CsSbS2 (P21/c): calculated and measured properties

Volume: calculated: hybrid DFT (HSE06) 34.42 Å³/atom; r²SCAN+rVV10 32.13 Å³/atom; revPBE 49.42 Å³/atom; rVV10 32.92 Å³/atom; DFT (r2SCAN) 33.74 Å³/atom; DFT (LDA) 29.85 Å³/atom; DFT (PBE) 34.76 Å³/atom; BEEF-vdW 36.55 Å³/atom; LAK 35.33 Å³/atom; PBE+D3 32.14 Å³/atom; PBE0 34.5 Å³/atom; AM05 33.19 Å³/atom; vdW-DF2 36.72 Å³/atom; MS2 33.28 Å³/atom | experiment: 32.64 Å³/atom (diffraction)